Calculated properties

- Co2 Ni2 Pt1, (001) slab, about 8 Å thick ({110} on the underlying tetragonal axes): PBEsol calculated E$_g$ 0.00 eV
- Ca1 Ga4 in #139, La$_{\mathrm{Ca}}$, 1 in 9: HSE06 density of states within about 0.4 eV of the Fermi energy 0.201 states/eV per atom
- DyAgSb2 in P4/nmm: r²SCAN cell volume per atom 24.8 Å3/atom [expt.: volume 23.78 Å³/atom (diffraction)]
- Ba2 Lu2 O5 in #46: HSE06 calculated largest E$_g$ near the Fermi energy 3.885 eV, calculated HOMO-LUMO gap 3.885 eV
- Hf1 Pt1 Se6 Sn1, neutral Hf$_{\mathrm{Sn}}$ in a sheet, 36-atom cell: HSE06 electron affinity (EA) 4.65 eV
- H1 Na2 P1 Zn1 in #11, (100)-oriented surface, 17.9 Å film: HSE06 valence band maximum below the vacuum level 2.53 eV
- wolframite-type MgWO4 in P2/c, Ir substituting for W, 1 in 8: PBEsol net spin magnetisation per cell 3 Bohr magnetons
- Te1 Zn1 in #59, (100)-oriented surface, 8.6 Å film: HSE06 calculated E$_g$ 2.65 eV [expt.: bulk Te1 Zn1 (sphalerite, F-43m): band gap 2.25 eV (at Γ)]
- Al5 Cu1 Ni4 in #123, (110)-oriented surface, 8.2 Å film: HSE12 vacuum work function 4.80 eV
- Li1 O6 Sc1 Ti2 in #26, Pb$_{\mathrm{Li}}$, 1 in 4: r²SCAN length of lattice vector a 7.564 angstrom, b 5.146 angstrom, cell length c 5.381 angstrom, average distance from the dopant site to its 4 nearest neighbors 2.415 angstrom, change in average atomic volume 3.191 %
- CaNbRh2 in P4/mmm, (110) surface, 6.7 Å film: rev-vdW-DF2 vacuum work function 3.82 eV
- Pb1 Se2 in #140, Na$_{\mathrm{Pb}}$, 1 in 8: r²SCAN-L substitution energy -0.81 eV
- As1 La1 S1 in #62, P$_{\mathrm{S}}$, 1 in 8: PBEsol+SOC (remark: doubtful: the moment doesn't fit the electron count, so bands are partly filled on this k-mesh) net spin magnetisation per cell 0.870 Bohr magnetons, highest spin moment of any atom 0.194 Bohr magnetons, largest magnitude of the atomic orbital moment μ$_L$ 0.009 Bohr magnetons
- Ba1 Hf2 O6 Sr1 in #6: PBEsol cell volume per atom 20.7 Å3/atom
- rocksalt InP, S$_{\mathrm{P}}$, 1 in 16: AM05 density of states within about 0.4 eV of the Fermi energy 0.482 states/eV per atom
- Cd1 Ge1 O5 Sn1 in #15, neutral V$_{\mathrm{Sn}}$, 32-atom cell: r²SCAN net spin magnetisation per cell 4 Bohr magnetons, highest spin moment of any atom 0.905 Bohr magnetons